Computed values

When Al2GaPSb2 (space group I-4m2) is calculated with PBE0, the calculated bandgap energy is 1.78 eV.

We ran HSE06 on a P_Si center (site 4 of 5) in silicon carbide (space group P3m1) (with 5% phosphorus) (remark: doubtful) and found that its total spin moment per cell is 0.500 μB and its largest on-site spin moment is 0.009 μB.

We ran HSE06 on CaMgSi (space group Pnma) and found that its calculated bandgap energy is 0.23 eV. In experiments on it, the band gap is 0.26 eV (photoemission).

We ran r2SCAN on a neutral Ta vacancy in TaTi3Si2Ge2 (space group Pmmm) (32-atom cell) and found that its DOS near EF (about ±0.4 eV) is 0.577 states/eV per atom.

We ran PBE+D3 on a sheet of CdGeI6 (space group P312) (1 layer) and found that its E_vac − E_VBM is 6.05 eV.

When the (110) surface plane of MnFe (space group Pm-3m) (t_film = 3.9 Å) is calculated with LDA (remark: doubtful: it includes the strain energy of another functional's geometry), the surface energy is 3.18 J/m².

When a two-dimensional structure of alpha-germanium selenide (1-layer slab) is calculated with rev-vdW-DF2, the calculated bandgap energy is 1.15 eV. Experiment gives GeSe (Pnma) a band gap of 1.26 eV (nanostructure, 4 layers, diffuse reflectance).

We ran r2SCAN on a V_N[0] center (site 1 of 6) in Sc8InGaAl2N12 (space group P-1) (simulation box of 24 atoms) and found that its calculated largest energy gap near the Fermi level is 0.646 eV and its calculated electronic gap between occupied and empty levels is 0.000 eV.

When the (010) surface of Sb2SeTe2 (space group C2/m) (4.2 Å film) is calculated with PBE (remark: doubtful: it includes the strain energy of another functional's geometry), the surface energy is 0.24 J/m².

We ran PBEsol on thortveitite-type magnesium pyroarsenate (space group C2/m) (remark: doubtful: it includes the strain energy of another functional's geometry) and found that its formation enthalpy is -1.93 eV per atom.

We ran PBE on FeB-type TiSi (space group Pnma) and found that its cell parameter a is 6.535 Å, its unit cell dimension b is 3.647 Å, its cell parameter along the c axis is 5.006 Å, its mass density is 4.229 g cm⁻³, its average nearest-neighbor distance is 2.487 Å and its closest atom–atom distance is 2.406 Å. When TiSi (Pnma) is measured, a = 6.55, b = 3.64, c = 4.99 Å (published cell of synthetic TiSi, on the paper's own axes) and the density is 4.34 g/cm³ (orthorhombic, printed as specific gravity).

When Ta2NbC3 (space group P-3m1) is calculated with PET-OMat-S (machine-learned potential) (remark: without LO-TO splitting), the highest-frequency Γ mode without LO–TO splitting is 622 cm^-1.

When La2HgCuSb4 (space group P-4m2) is calculated with PBEsol, the average volume per atom is 25.6 Å3/atom.

We ran LDA on a two-dimensional structure of InGaS2 (space group R3m) (2-layer-thick film) (remark: doubtful) and found that its E_vac − E_VBM is 6.36 eV.

We ran EAM (force field) on AgAl3 (space group C2/m) and found that its average volume per atom is 16.7 Å3/atom.

When Ga3AlIn2Sb6 (space group Cm) is calculated with r2SCAN (remark: doubtful: the cell and its end members may not have kept one structure), the energy of mixing ΔE_mix (reference states: GaAlSb2 and GaInSb2, both in space group Cm) is 3.609 meV per atom.